DFT results

Q: What does r2SCAN give for MoPt2Au2 (P-3m1, No. 164) (+1% uniaxial strain along [1-100])?
A: The cell length a is 2.827 Å, the cell parameter along the c axis is 11.85 Å, the calculated density is 17.97 g/cc, the mean nearest-neighbour (NN) spacing is 2.750 Å, the shortest center-to-vertex distance in the Au coordination polyhedron is 2.792 Å and the maximum first-shell bond length around gold is 3.033 Å.

Task: estimate the HSE06 result for CsH2N (Cm).
Answer: cell length a 7.629 Å, unit cell dimension b 5.004 Å, cell parameter along the c axis 4.384 Å, calculated density 3.132 g/cc, mean nearest-neighbour (NN) spacing 1.515 Å and Cs–neighbour distance averaged over the 14 closest atoms 3.323 Å
As measured, CsH2N (tetragonal, P4/nmm) has a density of 3.7 g/cm³ (298 K).

Q: What does r2SCAN give for NaLiH4O2BrI (Pm)?
A: The cell length a is 5.463 Å, the unit cell dimension b is 4.343 Å, the cell parameter along the c axis is 6.673 Å, the calculated density is 2.861 g/cc, the mean nearest-neighbour (NN) spacing is 1.528 Å and the lattice angle β of the conventional cell is 90.24 degrees.

Q: What does r2SCAN give for beta-ZrSi (Cmcm, No. 63)?
A: The cell length a is 3.773 Å, the unit cell dimension b is 9.945 Å, the cell parameter along the c axis is 3.756 Å, the calculated density is 5.622 g/cc and the mean nearest-neighbour (NN) spacing is 2.591 Å.
In the lab, it shows a = 3.752, b = 9.9, c = 3.749 Å (powder, Debye-Scherrer X-ray diffraction, on the paper's own axes). In the lab, ZrSi (phase not stated) shows a density of 5.5 g/cm³.

Q: What does HSE06 give for PbMgS2 (R-3m, No. 166)?
A: The cell length a is 3.925 Å, the cell parameter along the c axis is 19.74 Å, the calculated density is 5.591 g/cc and the mean nearest-neighbour (NN) spacing is 2.735 Å.

Q: What does r2SCAN give for Hg3Zn3Se4Te2 (Cm, No. 8)?
A: The cell length a is 15.84 Å, the unit cell dimension b is 4.290 Å, the cell parameter along the c axis is 10.26 Å, the calculated density is 6.776 g/cc, the mean nearest-neighbour (NN) spacing is 2.550 Å and the lattice angle β of the conventional cell is 105.7 degrees.

Task: estimate the PBEsol result for RhNiP (P-62m, No. 189).
Answer: cell length a 5.900 Å, cell parameter along the c axis 3.480 Å, calculated density 9.144 g/cc and mean nearest-neighbour (NN) spacing 2.263 Å

Q: What does r2SCAN give for Be2SSe (I-42d)?
A: The cell length a is 5.015 Å, the cell parameter along the c axis is 10.02 Å, the calculated density is 3.400 g/cc, the mean nearest-neighbour (NN) spacing is 2.146 Å, the shortest center-to-vertex distance in the Be coordination polyhedron is 2.120 Å and the maximum first-shell bond length around beryllium is 2.224 Å.